DFT results

| formula | symmetry | case | measured | functional | result |
|---|---|---|---|---|---|
| barium disulfide (BaS2) | No. 71 | - | BaS2 (YbS2 type, C2/c): density = 3.84 g/cm³ (single crystal, X-ray density, X-ray diffraction) | HSE06 | lattice constant a 5.388 Å; lattice constant b 5.615 Å; lattice constant c 6.045 Å; density 3.658 g/cm³; mean distance to the nearest neighbour 2.460 Å |
| BaCu4As2 | No. 65 | -1.2% biaxial strain parallel to (100) | - | r²SCAN | lattice constant a 4.114 Å; lattice constant b 15.15 Å; lattice constant c 4.075 Å; density 7.079 g/cm³; mean distance to the nearest neighbour 2.534 Å; shortest distance from Ba to its first shell of neighbours 3.407 Å |
| TaNb4 | No. 87 | - | - | r²SCAN | lattice constant a 7.387 Å; lattice constant c 3.303 Å; density 10.18 g/cm³; mean distance to the nearest neighbour 2.840 Å; mean distance from Nb to its 8 nearest neighbours 2.858 Å |
| Ni3In2Ge | P6/mmm | -2.4% biaxial strain in the (11-20) plane | - | PBEsol | lattice constant a 4.909 Å; lattice constant c 4.341 Å; density 8.560 g/cm³; mean distance to the nearest neighbour 2.504 Å; shortest distance from In to its first shell of neighbours 2.602 Å; longest distance from In to its first shell of neighbours 2.876 Å |
| MoP2 | Cmc21 | +1% biaxial strain in the (100) plane | MoP2 (Cmc21): a = 3.13, b = 11.12 Å (single crystal, single-crystal X-ray diffraction, on the paper's own axes) | r²SCAN | lattice constant a 3.144 Å; lattice constant b 11.31 Å; lattice constant c 5.050 Å; density 5.841 g/cm³; mean distance to the nearest neighbour 2.279 Å; shortest distance from Mo to its first shell of neighbours 2.489 Å |
| TiIrZnAl | No. 216 | - | - | r²SCAN | lattice constant a 6.120 Å; density 9.635 g/cm³; mean distance to the nearest neighbour 2.650 Å; shortest distance from Al to its first shell of neighbours 2.650 Å; longest distance from Al to its first shell of neighbours 2.650 Å |
| titanium(IV) selenide (TiSe2) | No. 60 | - | TiSe2 (hexagonal, P-3m1): density = 5.26 g/cm³ | r²SCAN | lattice constant a 5.727 Å; lattice constant b 7.382 Å; lattice constant c 6.275 Å; density 5.153 g/cm³; mean distance to the nearest neighbour 2.465 Å; shortest distance from Ti to its first shell of neighbours 2.465 Å |
| CsKBr2 | R-3m | at 2 GPa | - | HSE06 | lattice constant a 4.722 Å; lattice constant c 23.68 Å; density 3.615 g/cm³; mean distance to the nearest neighbour 3.306 Å; shortest distance from K to its first shell of neighbours 3.241 Å; longest distance from K to its first shell of neighbours 3.241 Å |